DFT results

* trigonal rubidium titanium platinum hydride (Rb4TiPtH12) (P-3m1): GGA-PBEsol average volume per atom 15 Å^3/atom
* orthorhombic barium titanium tin oxide (Ba2TiSnO6) (Amm2): PBEsol+U average volume per atom 14 Å^3/atom
* spinel Co3S4: GGA-PBE average volume per atom 14 Å^3/atom [experiment: volume = 14.91 Å³/atom (diffraction)]
* hexagonal palladium selenide (PdSe) (P6_3/mmc), -1% uniaxial strain along [0001]: GGA-PBEsol average volume per atom 18 Å^3/atom [experiment: unstrained PdSe (P42/mbc): volume = 19.50 Å³/atom (153 K, diffraction)]
* tetragonal cerium hafnium oxide (Ce3HfO8) (P4/mmm), at 3 GPa: PET-OMat-S (machine-learned potential) average volume per atom 13 Å^3/atom
* tetragonal ordered Ga0.25Sc0.5In0.25N (I4/mmm): MACE-MPA-0 (machine-learned potential) average volume per atom 12 Å^3/atom
* hexagonal SiC (P6_3/mmc): MACE-MPA-0 (machine-learned potential) average volume per atom 9 Å^3/atom [experiment: SiC (R3m): volume = 10.35 Å³/atom (diffraction)]
* trigonal HfSi3C2Ge2 (P3m1): rev-vdW-DF2 average volume per atom 15 Å^3/atom
* GeSSe (P21/m): PBE+D3(BJ) average volume per atom 21 Å^3/atom
* cubic nickel aluminum oxide (Ni2AlO4) (Fd-3m): GGA-PBEsol average volume per atom 9 Å^3/atom
* InZn4VO7 (P63/mmc): PBE+U average volume per atom 13 Å^3/atom
* monoclinic Sn2Si4C3Ge3 (Cm): PET-OMat-S (machine-learned potential) average volume per atom 17 Å^3/atom
* monoclinic ordered Ga0.75Al0.25N (Cm), +2% biaxial strain in the (001) plane: GFN1-xTB (tight binding) average volume per atom 13 Å^3/atom
* hexagonal GeSb2Te4: GGA-PBE average volume per atom 30 Å^3/atom
* monoclinic ordered PbGe0.25Sn0.75 (P2), +2% uniaxial strain along [001]: LDA average volume per atom 34 Å^3/atom
* rhombohedral NaSbS2 (R-3m): rev-vdW-DF2 average volume per atom 23 Å^3/atom [experiment: NaSbS2 (P-1): volume = 23.95 Å³/atom (diffraction)]
* WMo3Se8 (Imm2): rev-vdW-DF2 average volume per atom 21 Å^3/atom
* YPt3B (R-3m): GGA-PBEsol average volume per atom 16 Å^3/atom
* tetragonal NbSiC2 (P-4m2): optB88-vdW average volume per atom 13 Å^3/atom
* cubic intermetallic AuSn2 (Fm-3m): PET-MAD-S 1.6 (machine-learned potential) average volume per atom 26 Å^3/atom [experiment: AuSn2 (Pbca): volume = 23.72 Å³/atom (diffraction)]
* rhombohedral ordered Al0.2Ga0.8P0.6As0.4 (R3m): GGA-PBEsol average volume per atom 21 Å^3/atom
* monoclinic lithium bismuth zirconium oxide (LiBiZr2O6) (C2/m): MACE-MPA-0 (machine-learned potential) average volume per atom 15 Å^3/atom
* rhombohedral indium gallium aluminum arsenide (InGa4AlAs6) (R3): PET-OMat-S+D3(BJ) (machine-learned potential) average volume per atom 24 Å^3/atom
* rhombohedral iron oxide (Fe2O3) (R-3c), +1% uniaxial strain along [11-20]: rigid-ion Morse (force field) average volume per atom 10 Å^3/atom [experiment: unstrained Fe2O3 (R-3c): volume = 10.06 Å³/atom (diffraction)]
* monoclinic PbZn2SeTe2 (Cm): MACE-MPA-0 (machine-learned potential) average volume per atom 32 Å^3/atom
* B2 CsBr: LDA average volume per atom 35 Å^3/atom
* rhombohedral intermetallic MgBe4Au3 (R3): GGA-PBE average volume per atom 13 Å^3/atom
* LaScBi2O6 (R3): LDA average volume per atom 15 Å^3/atom
* orthorhombic calcium strontium titanium oxide (Ca2SrTi3O9) (Cmmm), at 4 GPa: LDA average volume per atom 11 Å^3/atom
* monoclinic ordered Sn0.5Si0.5O2 (C2), at 1.5 GPa: SevenNet-l3i5 (machine-learned potential) average volume per atom 17 Å^3/atom
* willemite-II Si3N4, +1% biaxial strain in the (001) plane: GFN1-xTB (tight binding) average volume per atom 11 Å^3/atom [experiment: unstrained Si3N4 (P63/m): volume = 10.39 Å³/atom (200 K, diffraction)]
* orthorhombic CaFeOS (Cmc2_1), -1.5% biaxial strain in the (001) plane: GGA-PBE average volume per atom 17 Å^3/atom [experiment: unstrained CaFeOS (P63mc): volume = 17.29 Å³/atom (293 K, diffraction)]